DFT results

HSE06 gives TlH2SI (space group Pmma) a calculated bandgap of 2.87 eV.

r2SCAN predicts that LaRhTl2 (space group Cmcm, orthorhombic) has a ΔHf of -0.50 eV per atom.

r2SCAN gives YNiRuSi2 (space group I-4m2, tetragonal) a B0 of 157 GPa.

r²SCAN+rVV10 predicts that VNiSb (space group F-43m, cubic) has a ΔHf of -0.22 eV per atom.

r²SCAN+rVV10 gives NbNi2Si2 (space group I4/mmm, tetragonal) a ΔHf of -0.61 eV per atom.

r2SCAN predicts that NaMnGe (space group P4/nmm, tetragonal) has a density ρ of 3.82 g/cm³, a cohesive energy of 2.91 eV per atom and a DOS at EF of 0.414 per eV per atom.

PBE gives dicobalt phosphide (space group Fm-3m, cubic) a cell volume per atom of 11.4 Å3/atom. In experiments on Co2P (Pnma), the volume is 10.92 Å³/atom (diffraction).

r²SCAN+rVV10 gives KAlGe3O8 (space group P-3m1, trigonal) a magnetic moment per atom of 0.00 μ_B/atom.

r²SCAN+rVV10 gives K2BeCl4 (space group Fd-3m) a cell volume per atom of 25.9 Å3/atom.

HSE06 predicts that Ba2AcBiO6 (space group I4/m, tetragonal) has a ΔHf of -2.34 eV per atom.

PBE predicts that copper thiochromite (space group Pnnm, orthorhombic) has a density ρ of 3.90 g/cm³, an E_hull (compound itself excluded from the hull) of 161 meV atom⁻¹, a cohesive energy of 3.91 eV per atom and a DOS at EF of 0.27 per eV per atom.

PBE predicts that DyMg7 (space group R-3m) (no spin) has a B0 of 37 GPa.

r2SCAN predicts that K3AgO (space group Pm-3m, cubic) has a magnetic moment per atom of 0.00 μ_B/atom.

r²SCAN+rVV10 gives ordered Cs0.5Rb0.5PaS3 (space group Fm-3m, cubic) a ΔHf of -1.82 eV per atom.

r²SCAN+rVV10 gives Bi2CdSe4 (space group C2/m, monoclinic) a cell volume per atom of 27.4 Å3/atom.

HSE06 predicts that Cs3Au3Sb2 (space group R-3m) has a calculated bandgap of 1.80 eV.

r2SCAN gives ScRh2PdB (space group Pmma, orthorhombic) a calculated bandgap of 0.00 eV.

HSE06 gives BaY2PdO5 (space group P4/mbm, tetragonal) a calculated smallest direct gap of 4.05 eV.

r²SCAN+rVV10 predicts that BaAg4TeSe2 (space group Cmcm) has a density ρ of 7.09 g/cm³ and a cohesive energy of 3.51 eV per atom.

HSE06 gives HgPdF6 (space group R-3, rhombohedral) a calculated bandgap of 3.62 eV.

PET-MAD, harmonic (on a structure that the potential relaxed and DFT didn't) predicts that CuScTi2S6 (space group R-3) (element: Cu) has a lowest Γ-point optical phonon frequency from a machine-learned potential (negative if imaginary) of 40 cm-1, a MLIP highest zone-center phonon frequency without the non-analytical correction of 359 cm-1, a minimum phonon frequency over cell-doubling q-points with a machine-learned interatomic potential (negative values denote imaginary frequencies) of 33 cm-1, a frequency of the most unstable phonon mode with a machine-learned interatomic potential (negative, or 0 if all modes are stable) of 0 cm-1, a MLIP maximum phonon frequency of 384 cm-1 and an average vibrational frequency calculated with a machine-learned force field of 207 cm-1.

r2SCAN gives YCd3 (space group Cmcm) a density ρ of 7.58 g/cm³, an E_hull (compound itself excluded from the hull) of -23 meV atom⁻¹, a cohesive energy of 2.16 eV per atom and a DOS at EF of 0.44 per eV per atom.

HSE06 gives Ca2Hf3Ta2O13 (space group P1, triclinic) a calculated bandgap of 5.28 eV.

r2SCAN gives TiNi3 (space group R-3m, rhombohedral) a magnetic moment per atom of 0.00 μ_B/atom.